Simulation summary

Q: What does r2SCAN meta-GGA give for n = 3 Ruddlesden-Popper Ti$_3$Ca$_4$O$_{10}$?
A: The G is 88 GPa and the tensile modulus is 223 GPa.

Task: estimate the GGA-PBEsol result for a (10-10)-oriented surface of GaV$_3$C$_2$ [No. 194].
Answer: surface energy γ 2.20 J/m2

Task: estimate the QSGW result for BiTeCl [No. 186].
Answer: E$_g$^dir (QSGW) 2.19 eV
Experimentally, it has a band gap of 0.77 eV (an absorption edge that doping may raise slightly, at 5 K, by infrared transmission, on thin flakes).

Q: What does r2SCAN+rVV10 give for Cd2MnO4 [Pbam]?
A: The computed energy band gap is 1.53 eV.

Task: estimate the r2SCAN meta-GGA result for Cd$_4$PdSr [No. 63].
Answer: theoretical density 7.41 g/cm3, decomposition energy (negative if stable) 47 meV atom⁻¹, cohesive energy E$_c$ 2.04 eV/atom and DOS at the Fermi level 0.46 per eV per atom

Q: What does r2SCAN meta-GGA give for In$_{16}$MnTi$_{47}$ [No. 8] (remark: the magnetic order is undecided)?
A: The max. atomic moment is 3.86 μB, the magnetisation μ$_{0M}$ is 0.02 T, the abs(P(E$_F$)) is 1 % and the ferromagnetic stabilization energy relative to the lowest competing magnetic order is 1 meV per magnetic atom.

Task: estimate the r2SCAN meta-GGA result for the (11-20) surface of Zr2RuAl3 [P63/mmc].
Answer: surface energy γ 1.92 J/m2

Task: estimate the r2SCAN meta-GGA result for HfMnAs [Pnma].
Answer: K$_0$ 134 GPa

Task: estimate the r2SCAN+rVV10 result for Ga$_9$Ni$_2$Sc$_3$ [No. 71].
Answer: crystal elongation from the Wulff construction 1.05, flatness of the minimum-surface-energy crystal shape 1.02, percentage area of the main crystallographic form in the equilibrium habit 33 %, surface energy weighted by Wulff facet area fractions 1.412 J/m2, formation energy of a 5 nm nanoparticle -0.382 eV/atom and Wadell sphericity of the Wulff polyhedron 0.96

Task: estimate the r2SCAN+rVV10 result for Bi$_2$GaBa [No. 15].
Answer: theoretical density 7.97 g/cm3, decomposition energy (negative if stable) 49 meV atom⁻¹, cohesive energy E$_c$ 3.18 eV/atom and DOS at the Fermi level 0.43 per eV per atom

Task: estimate the r2SCAN meta-GGA result for Ir$_2$Ti$_2$Sm [No. 139].
Answer: theoretical density 10.78 g/cm3, decomposition energy (negative if stable) -62 meV atom⁻¹ and DOS at the Fermi level 0.98 per eV per atom

Q: What does HSE06 with spin-orbit coupling where it matters, at 300 K give for MgBa$_2$AsP [No. 36]?
A: The density of states effective mass of holes calculated with the HSE06 hybrid functional is 0.74 m_0.

Q: What does r2SCAN meta-GGA give for Cr$_2$Na$_2$O$_7$ [No. 2]?
A: The V/N is 14.2 Å³ per atom.
In experiments on Cr2Na2O7 (P-1), the volume is 14.51 Å³/atom (diffraction).

Q: What does r2SCAN+rVV10 give for the (001) surface of LaSnSe3 [P21/c]?
A: The surface energy γ is 0.39 J/m2.

Q: What does r2SCAN meta-GGA give for Na4TeO5 [P-1]?
A: The r2SCAN electronic dielectric constant is 2.86.

Task: estimate the r2SCAN meta-GGA result for the (100) surface of Ag2GaAlO4 [P2/m].
Answer: surface energy γ 0.90 J/m2

Task: estimate the r2SCAN0 result for LiBiO3 [Pccn].
Answer: magnetization M 0.00 μB per atom

Q: What does HSE06 hybrid DFT give for PbDy2Te4 [P2/m] (remark: 4f levels left out)?
A: The computed energy band gap is 1.65 eV.

Task: estimate the r2SCAN meta-GGA result for IrTiSi [No. 62].
Answer: V/N 14.5 Å³ per atom

Task: estimate the HSE06 hybrid DFT result for Sr2CdO3 [Immm].
Answer: computed minimum direct band gap 3.54 eV and computed SOC-corrected band gap 3.23 eV

Q: What does r2SCAN meta-GGA give for Zn$_4$RbP$_3$ [No. 123]?
A: The theoretical density is 4.43 g/cm3, the decomposition energy (negative if stable) is -19 meV atom⁻¹ and the cohesive energy E$_c$ is 2.51 eV/atom.

Task: estimate the r2SCAN meta-GGA result for a (001)-oriented surface of GaZn$_2$CuTe$_4$ [No. 121].
Answer: surface energy γ 0.46 J/m2

Q: What does r2SCAN+rVV10 give for CuRhBa$_2$ [No. 194]?
A: The spin polarization of the current (negative for minority spin) is 0.00 %, the rms group velocity of electrons at the Fermi energy is 4.24 10⁵ m/s, the minimum plasma energy ħω_p over all directions is 1.76 eV, the ρλ figure of merit is 52.3 10⁻¹⁶ Ω m², the resistivity times electron mean free path along the axis where the product is smallest is 35.9 10⁻¹⁶ Ω m² and the highest ρλ among the transport axes is 67.7 10⁻¹⁶ Ω m².

Task: estimate the r2SCAN meta-GGA result for Cu$_7$PS$_6$ [No. 198].
Answer: effective mass of electrons 0.71 m_0

Q: What does r2SCAN meta-GGA give for a (010)-oriented surface of VTi$_3$ [No. 71]?
A: The work function is 4.29 eV.

Q: What does r2SCAN+U ΔSCF, scaled to measurement give for Ga$_2$Gd$_4$O$_9$ [No. 14]?
A: The estimated energy of the first Ce³⁺ 4f–5d absorption band is 3.15 eV.

Q: What does r2SCAN meta-GGA give for the neutral Vac$_{Pt}$ defect in AlPt$_2$Tb [No. 194] (Pt-rich)?
A: The ΔE$_f$ is 2.20 eV.

Task: estimate the r2SCAN meta-GGA result for ScBiO$_3$ [No. 161].
Answer: theoretical density 7.27 g/cm3, decomposition energy (negative if stable) 27 meV atom⁻¹ and cohesive energy E$_c$ 5.51 eV/atom

Task: estimate the r2SCAN meta-GGA result for rhombohedral Sb2Te3 [R-3m].
Answer: computed minimum direct band gap 0.50 eV

Q: What does DD-r2SCANH with r2SCAN's spin-orbit coupling give for Ac$_2$O$_3$ [No. 206]?
A: The computed energy band gap is 4.85 eV.

Q: What does the study of a defect (r2SCAN, against HSE06's band edges) give for the Ga$_{i}$ defect in monoclinic Lu$_2$O$_3$ [No. 12]?
A: The E$_{form}$ (mid-gap Fermi level, growth conditions favoring the defect) is 3.22 eV and the ΔE$_f$ of the interstitial (E$_F$ at mid-gap, μ of the pure element) is 3.22 eV.

Q: What does r2SCAN meta-GGA give for Al$_2$Fe$_3$Tc [No. 65]?
A: The theoretical density is 6.79 g/cm3, the decomposition energy (negative if stable) is 130 meV atom⁻¹, the cohesive energy E$_c$ is 4.73 eV/atom and the DOS at the Fermi level is 0.62 per eV per atom.